Experiment gives CsPbBr3 (Pnma) a volume of 39.83 Å³/atom (diffraction). With PBEsol, we obtain for cesium lead bromide (CsPbBr3) in No. 38 a volume of 39.2 Å³ per atom.
With PBEsol, we obtain for Ti2NiSi in I-4m2 (on the lattice of Mn2NiSi) a magnetic moment of 0.00 μB per atom.
With rev-vdW-DF2, we obtain for Pb1 Se1 Sn1 Te1 in No. 31 (at a pressure of 3 GPa) a lattice constant a of 4.369 Å, a lattice constant b of 11.78 Å, a lattice constant c of 4.444 Å, a density of 7.730 g/cm³, a mean distance to the nearest neighbour of 2.899 Å and a shortest distance from Sn to its first shell of neighbours of 2.741 Å.
As measured, unstrained NbC (face-centred cubic, Fm-3m) has a density of 7.82 g/cm³. With PBE, we obtain for niobium carbide (NbC) in No. 216 (uniaxial [111] strain of +0.75%) a lattice constant a of 4.833 Å, a density of 6.172 g/cm³, a mean distance to the nearest neighbour of 2.092 Å, a shortest distance from C to its first shell of neighbours of 2.092 Å, a longest distance from C to its first shell of neighbours of 2.097 Å and a mean transverse strain of -0.252 %.
With PBEsol, we obtain for PtNiCu2 in R3m a formation energy of -0.01 eV per atom.
With PET-OMat-S (machine-learned potential), we obtain for Al1 N2 Y1 in No. 156 (remark: without LO-TO splitting) a highest zone-center phonon of 737 cm⁻¹.
Calculations on B6 Ni21 Ta2 in No. 225 with PBE yield a lattice constant a of 10.51 Å.
Calculations on C3 Ge2 Si5 in No. 119 (at a pressure of 1.5 GPa) with GFN1-xTB (tight binding) yield a volume of 15.0 Å³ per atom.
With PBEsol, we obtain for tetragonal CsAuCl3 perovskite (uniaxial [001] strain of +2.4%) an energy relative to the unstrained cell of 1.339 meV/atom and a uniaxial stress, positive in tension of 0.699 GPa.
With HSE06, we obtain for a sheet of NdLaSe6 (on the lattice of NdLaTe6) (remark: doubtful: this k-mesh is coarse for a metal) a work function of 6.58 eV.
Calculations on matlockite-type yttrium oxychloride (under +3.38% shear between [001] and [100]) with HSE06 yield a computed band gap of 6.54 eV.
Calculations on ordered InGa0.5Al0.5O3 in No. 187 with PBE yield an elastic constant C33 of 274.4 GPa, an elastic constant C44 of 97.23 GPa, a Poisson's ratio (Hill average) of 0.303, a longitudinal speed of sound in a polycrystal of 6.826 km/s, a transverse speed of sound in a polycrystal of 3.630 km/s and an elastic Debye temperature of 532.9 K.